1. rhombohedral Ge1 Mg1 O6 Si1 Zn1 (R3), +1% uniaxial strain along [0001]: RPBE (remark: doubtful) hole effective mass (harmonic mean over directions) 2.224 mₑ
2. TaWSe4 (tantalum tungsten selenide), freestanding sheet, on the lattice of TaWS4: PBEsol WF 5.36 eV
3. hexagonal Co2AuNiAs2 (cobalt gold nickel arsenide) (P-62m): PBE atomic volume 13.9 Å3/atom
4. orthorhombic Sr2TiPbO6 (strontium titanium lead oxide) (Amm2), on the lattice of Ba2TiPbO6: mBJ calculated minimum direct band gap 2.329 eV
5. Mg2Cd2CaZnO6 (Cm): r2SCAN lowest optical phonon frequency at Γ (imaginary shown as negative) 64.92 cm-1, mean high-frequency relative permittivity 3.771, long-wavelength index of refraction (isotropic average) 1.942
6. monoclinic C1 N4 Ti5 (C2/m), -1% biaxial strain in the (001) plane: PBEsol longest Ti–neighbour distance in the first coordination sphere 2.138 Å, strain component in the direction normal to (001) 0.524 %
7. monoclinic NaVO2 (sodium vanadium oxide) (C2/m), -1% biaxial strain in the (001) plane: SevenNet-0 (machine-learned potential) ΔE vs. the undeformed cell 1.603 meV atom⁻¹, ⟨σ∥⟩ (tension positive) -2.363 GPa
8. tetragonal SnGe5 (tin germanide) (I-4m2): PET-MAD-S 1.6 (machine-learned potential) E_form 0.03 eV atom⁻¹
9. rhombohedral ScCdInO4 (scandium cadmium indium oxide) (R3m), at 2.5 GPa: r2SCAN atomic volume 13.5 Å3/atom
10. rhombohedral bismuth(III) selenide, -0.8% biaxial strain in the (0001) plane: PBEsol+D3(BJ) ΔE vs. the undeformed cell 0.983 meV atom⁻¹, ⟨σ∥⟩ (tension positive) -0.717 GPa
11. MgZnSi2O6 (R3): PBE calculated minimum direct band gap 4.464 eV
12. trigonal Ga2AlP3 (gallium aluminum phosphide) (P3m1), +2.4% biaxial strain in the (0001) plane, other dimensions held: PBEsol (remark: without LO-TO splitting) highest phonon wavenumber at q = 0 (without LO–TO splitting) 444 cm-1
13. tetragonal Ag5 Br4 F1 (I4/mmm): PBE+D3(BJ) (remark: doubtful: it includes the strain energy of another functional's geometry) E_form -0.48 eV atom⁻¹
14. elpasolite cesium sodium yttrium chloride: r2SCAN me* 1.38 mₑ
15. SF4 (P212121): HSE06@PBE calculated minimum direct band gap 6.527 eV
16. monoclinic Bi2ScIn3N6 (bismuth scandium indium nitride) (C2), on the lattice of Y2ScIn3N6: LDA calculated Eg 0.40 eV
17. TiYO3 (P3m1): PBE D(E) averaged from about 0.2 eV below to about 0.2 eV above EF 0.393 states/eV per atom, spin polarization P close to the Fermi level 89.21 %, maximum spin magnetic moment on a single atom 0.883 μB; vs experiment: TiYO3 (Pnma): ordered moment = 0.753 μB (for Ti, 2 K, neutron powder diffraction)
18. orthorhombic Zr2TiVC4 (zirconium titanium vanadium carbide) (Pmmm), +3% uniaxial strain along [100]: SevenNet-l3i5 (machine-learned potential) ΔE vs. the undeformed cell 11.84 meV atom⁻¹, uniaxial stress (tension positive) 10.87 GPa
19. Ti4NbN5 (C2/m), -2% uniaxial strain along [100]: GFN1-xTB (tight binding) ΔE vs. the undeformed cell 3.286 meV atom⁻¹, uniaxial stress (tension positive) -6.146 GPa
20. tetragonal MgTe3 (magnesium telluride) (P-42_1m): vdW-DF2 atomic volume 39.7 Å3/atom
21. monoclinic ordered Mg0.5Zn0.5O (Cm), +0.5% biaxial strain in the (010) plane: PBEsol (remark: doubtful) hole effective mass (harmonic mean over directions) 0.887 mₑ
22. BiAsPI (P3m1): PBE+D3(BJ) calculated Eg 0.00 eV
23. orthorhombic MnSe (manganese selenide) (Pmc2_1), -3% uniaxial strain along [100], other dimensions held: PBE calculated Eg 1.18 eV; vs experiment: unstrained MnSe (NaCl type, Fm-3m): band gap = 2.5 eV
24. Sc2Se2Te (R-3m): rVV10 E_form -1.46 eV atom⁻¹